Simulation summary

crystal & space group & system & functional & remark & result & experiment \\
\hline
beta-cristobalite SiO2 & I-42d & at 2 GPa & Tersoff (force field) & - & volume per atom 15 Å³ per atom & SiO2 (P3221) at ambient pressure: volume = 12.58 Å³/atom (298 K, diffraction) \\
HfSiC2 & R3m & - & HSE06 & - & calculated minimum direct band gap 2.111 eV & - \\
rock-salt PbSe & - & - & PBEsol & - & polycrystalline Poisson's ratio ν (Hill average) 0.263; v$_{L}$ (polycrystal) 3.360 km s⁻¹; aggregate shear-wave velocity V$_{S}$ 1.905 km s⁻¹; Debye temperature Θ$_{D}$ from the average sound velocity 206.6 K & Poisson's ratio = 0.28, longitudinal speed of sound = 3220 m/s (NaCl type), transverse speed of sound = 1750 m/s, or 1.75 km/s (300 K, ultrasonic pulse-echo), Debye temperature = 144 K \\
CaMg$_{2}$Bi$_{2}$ & P$\bar{3}$m1 & - & PBEsol & - & directionally averaged hole effective mass (harmonic mean) 0.093 m_e; shear modulus (VRH average) 24.02 GPa; Hill Young's modulus E$_{H}$ 59.59 GPa; elastic stiffness coefficient c$_{11}$ 72.64 GPa; elastic stiffness coefficient c$_{12}$ 26.23 GPa & hole mass = 0.46 m_e (single crystal, density-of-states mass from room-temperature Seebeck and Hall data) \\
CuAl$_{3}$ & I4/mmm & - & EAM (force field) & - & volume per atom 16 Å³ per atom & - \\
PdTe2 & P-3m1 & -2.4% biaxial strain in the (0001) plane & PET-MAD-S 1.6 (machine-learned potential) & - & volume per atom 25 Å³ per atom & unstrained PdTe2 (P-3m1): volume = 23.90 Å³/atom (113 K, diffraction) \\
Nb$_{2}$ZrCN$_{2}$ & P3m1 & - & PBEsol & - & volume per atom 11 Å³ per atom & - \\
Y$_{2}$C & R$\bar{3}$m & +4.5% biaxial strain in the (0001) plane & PBEsol & - & ε$_{⊥}$ (normal to the (0001) plane) -1.989 % & - \\
NiCuAl & P3m1 & - & PBEsol & - & ρ$_{0λ}$ averaged over transport directions 8.729 10⁻¹⁶ Ω m²; ρλ figure of merit for basal-plane transport 9.082 10⁻¹⁶ Ω m²; c-axis resistivity–mean free path product 8.099 10⁻¹⁶ Ω m²; polycrystalline Poisson's ratio ν (Hill average) 0.328; v$_{L}$ (polycrystal) 5.802 km s⁻¹; aggregate shear-wave velocity V$_{S}$ 2.933 km s⁻¹ & - \\
GaBPSb & P3m1 & +1% biaxial strain in the (0001) plane & GLLB-SC & - & calculated minimum direct band gap 1.142 eV & - \\
Co4HfZrSi4 & Cmmm & - & vdW-DF-cx & doubtful: it includes the strain energy of another functional's geometry & E$_{f}$ -0.8 eV/atom & - \\
cubic ReO$_{3}$ & - & +2.4% biaxial strain in the (001) plane & rev-vdW-DF2 & doubtful & average DOS within approximately ±0.2 eV of the Fermi level 0.244 states/eV per atom & - \\
B2 RuSi & - & - & r²SCAN & - & average DOS within approximately ±0.2 eV of the Fermi level 0.101 states/eV per atom & - \\
CaF2 & Fm-3m & - & PBE0@PBE & - & calculated band gap E$_{g}$ 10.3 eV & band gap = 12.0 eV \\
Ga$_{3}$BAs$_{4}$ & P$\bar{4}$3m & - & PBEsol & - & ω$_{max}$(Γ) of the simulation cell 524.5 cm^-1; energy relative to the composition-weighted average of GaAs and BAs in their F$\bar{4}$3m forms 112.6 meV per atom & - \\
hcp Re & P6$_{3}$/mmc & - & PBEsol & - & average DOS within approximately ±0.2 eV of the Fermi level 0.780 states/eV per atom; Fermi velocity averaged over the Fermi surface 5.167 10⁵ m/s; shear modulus (VRH average) 186.2 GPa; Hill Young's modulus E$_{H}$ 484.1 GPa; elastic stiffness coefficient c$_{11}$ 660.5 GPa; elastic stiffness coefficient c$_{12}$ 299.4 GPa & shear modulus = 178 GPa (hexagonal), Young's modulus = 466 GPa (hcp), C11 = 644.5 GPa (hexagonal, single crystal, 293 K, ultrasonic), C12 = 275.3 GPa (hexagonal, single crystal, 298 K) \\
CaBe$_{2}$P$_{2}$ & P$\bar{3}$m1 & on the lattice of CaBe2As2 & PBEsol & - & mean nearest-neighbor separation 2.401 angstrom; average distance from the P site to its 4 nearest neighbors 2.298 angstrom & - \\
CaGaGeH & P3m1 & - & PBEsol & - & shear modulus (VRH average) 43.00 GPa; Hill Young's modulus E$_{H}$ 102.7 GPa; elastic stiffness coefficient c$_{11}$ 150.2 GPa; elastic stiffness coefficient c$_{12}$ 41.49 GPa; elastic stiffness coefficient c$_{13}$ 22.41 GPa; elastic stiffness coefficient c$_{33}$ 70.49 GPa & - \\
B1 PbS & - & +3% biaxial strain in the (001) plane & LAK & - & strain energy per atom 18.31 meV per atom; average in-plane stress (σ$_{xx}$ + σ$_{yy}$)/2 (tensile > 0) 3.197 GPa & - \\
rock-salt LiF & - & - & PBEsol & without LO-TO splitting & highest-frequency Γ mode without LO–TO splitting 306 cm^-1 & highest zone-centre phonon = 305.2 cm⁻¹ \\
zinc-blende CdSe & F-43m & at 1.5 GPa & HSE06 & - & calculated minimum direct band gap 1.304 eV & CdSe (sphalerite, F-43m) at ambient pressure: band gap = 1.7 eV (300 K, direct) \\
rock-salt NaI & - & at 1 GPa & PBE & - & electron effective mass m* 0.27 m_e & - \\
HfNbC2 & R-3m & - & PBEsol & - & ρ 10.60 g/cm^3; mean nearest-neighbor separation 2.250 angstrom; a-axis length 3.195 angstrom; unit-cell parameter c 15.70 angstrom; average distance from the Nb site to its 6 nearest neighbors 2.239 angstrom & - \\
blue gold (AuIn$_{2}$) & - & +1% uniaxial strain along [001] & SevenNet-0 (machine-learned potential) & - & volume per atom 25 Å³ per atom & unstrained AuIn2 (Fm-3m): volume = 22.91 Å³/atom (diffraction) \\
Be2TeS & P-4m2 & - & LDA & doubtful: it includes the strain energy of another functional's geometry & energy relative to the composition-weighted average of BeTe and BeS in their F$\bar{4}$3m forms 98.79 meV per atom & - \\
Ta2NbCN2 & P-6m2 & - & WC & - & E$_{f}$ -1.0 eV/atom & - \\
ScAlN2 & R-3m & - & SevenNet-l3i5 (machine-learned potential) & - & volume per atom 10 Å³ per atom & - \\
Ti2CS & P63/mmc & +2% biaxial strain in the (0001) plane & PET-OMat-S (machine-learned potential) & - & volume per atom 13 Å³ per atom & unstrained Ti2CS (P63/mmc): volume = 12.49 Å³/atom (diffraction) \\
AgCuRu & P3m1 & on the lattice of AgCuAl & PBEsol & - & mean nearest-neighbor separation 2.594 angstrom; average distance from the Ru site to its 12 nearest neighbors 2.745 angstrom & - \\
CaAl2Si2-type BaCd$_{2}$As$_{2}$ & - & on the lattice of BaMg2As2 & PBEsol & - & mean nearest-neighbor separation 2.822 angstrom; average distance from the Cd site to its 4 nearest neighbors 2.738 angstrom & - \\
β-Mg$_{2}$Si & - & +1.6% uniaxial strain along [111] & PBEsol on HSE06 bands with spin–orbit coupling & - & 300 K electron mobility averaged over x, y and z 455.8 cm²/(V s); electron mobility μ$_{e}$ in the loading direction at T = 300 K 618.8 cm²/(V s); average electron mobility perpendicular to the stress at 300 K 374.2 cm²/(V s); isotropically averaged hole mobility (T = 300 K) 180.2 cm²/(V s); hole mobility along the stress direction at 300 K 69.83 cm²/(V s); average μ$_{h}$ normal to the stress axis at 300 K 235.5 cm²/(V s) & unstrained Mg2Si (Fm-3m): electron mobility = 405 cm²/(V s) (300 K); unstrained Mg2Si (antifluorite, Fm-3m): hole mobility = 70 cm²/(V s) (298 K) \\
antifluorite Na$_{2}$Te & - & - & PBEsol & - & volume per atom 32 Å³ per atom & volume = 32.60 Å³/atom (diffraction) \\